| Formula | Space group | System | experiment | Theory | Remark | Volume [Å³/atom] |
|---|---|---|---|---|---|---|
| AgSe3SrY | Cmcm | +0.5% biaxial strain in the (100) plane | - | r2SCAN | - | 26.0 |
| BGaV4 | P4/mcc | - | - | r2SCAN | - | 12.2 |
| Co4PbU | F-43m | - | - | PBEsol | - | 13.8 |
| ReB3 | R-3m | - | - | SevenNet-0 (machine-learned potential) | doubtful: it relaxed to a cell whose proportions differ from the given one's by over 8% | 9.8 |
| C15b LuMgNi4 | - | - | - | PET-OMat-S (machine-learned potential) | - | 13.8 |
| Cu2GaSc2 | P4/mbm | - | - | PBEsol | - | 16.4 |
| Au2I4KTl | I222 | -1.2% biaxial strain in the (010) plane | - | PBEsol | - | 36.1 |
| BaGa2GeO6 | R-3 | R-3 order with 67% unlike pairs | - | MACE-MPA-0 (machine-learned potential) | - | 14.5 |
| lithium gallate | P6_3/mmc | - | LiGaO2 (Pna21): volume = 10.75 Å³/atom (diffraction) | MACE-MPA-0 (machine-learned potential) | - | 11.3 |
| AuHfSi2 | P4/nmm | - | - | r2SCAN | - | 16.8 |
| cubic CdO6Sr2W | - | - | - | PBEsol | - | 13.8 |
| barium fluoride | P4/nmm | -1.5% uniaxial strain along [110] | unstrained BaF2 (Fm-3m): volume = 19.86 Å³/atom (diffraction) | r2SCAN | - | 18.0 |